Benchmark for L21 UAu2In

Volume. Calculations give 21.93 Å³/atom with DFT-r2SCAN. Experiment gives 21.15 Å³/atom (diffraction).

Band gap. Calculations give 0.00 eV with DFT-r2SCAN. Measurements give 0 eV (MnCu2Al type, a metal, no gap).